compound & symmetry & case & theory & result & measured \\
\hline
arsenic triselenide (As$_2$Se$_3$) & C2/m & - & r2SCAN+D3(BJ) & volume 24.0 Å³/atom & volume = 23.13 Å³/atom (diffraction) \\
ScIn$_3$N$_4$ & Pm$\bar{3}$m & neutral nitrogen vacancy (next to 6 In), 32-site supercell, all Δμ = 0 relative to the elemental phases & PET-OMAD-S (machine-learned potential) & formation energy 1.28 eV & - \\